Computed values

compound, space group, case, theory, remark, atomic volume [Å3/atom], observed
PbTiTe₃, "Amm2, no. 38", -, DFT-LDA, -, 30.9, -
Mn3SnP, R-3m, -, DFT (PBE), -, 16.7, -
GaAlAs2, P3m1, -, AM05, -, 22.9, -
ordered Sn₀.₅Ge₀.₃Si₀.₂, "Cm, no. 8", -, DFT (PBE), -, 29.1, -
hexagonal close-packed Ta, -, -, EAM (force field), doubtful: it relaxed to a cell whose proportions differ from the given one's by over 8%, 17.7, "Ta (P-421m): volume 18.44 Å³/atom (295 K, diffraction)"
Ga₃Al₃NAs₅, "Pmm2, no. 25", biaxially strained by -1.6% in the (001) plane, GFN1-xTB (tight binding), -, 20.4, -
Nb₂VFe₉, "P6₃mc, no. 186", -, DFT (PBE), -, 12.5, -
Sr2Zr2Se3Te3, Amm2, -, PET-OMat-S (machine-learned potential), -, 32.1, -
GaAlAsSb, "P3m1, no. 156", under 2 GPa, DFT (PBEsol), -, 25.0, -
NiCu9Al2, P-3m1, at 2.5 GPa, CHGNet 0.3.0 (machine-learned potential), -, 11.9, -
TaNbS5, P21/m, -, DFT (PBEsol), doubtful: it relaxed to a cell whose proportions differ from the given one's by over 8%, 26.8, -
In₅GaAs₆, "Cm, no. 8", biaxially strained by +1.2% in the (001) plane, DFT (PBE), -, 29.1, -
zinc-blende GaN, F-43m, +2.4% biaxial strain in the (001) plane, CHGNet 0.3.0 (machine-learned potential), -, 11.8, unstrained GaN (P63mc): volume 11.52 Å³/atom (diffraction)
Al₂CO, "P6̄m2, no. 187", -, SevenNet-0 (machine-learned potential), -, 10.7, -
Ag, C2/m, -2.4% biaxial strain in the (001) plane, EAM (force field), -, 16.9, unstrained Ag (Fm-3m): volume 17.06 Å³/atom (diffraction)
CdAg, "Pm3̄m, no. 221", -, PBE+D3, -, 19.4, volume 18.46 Å³/atom (diffraction)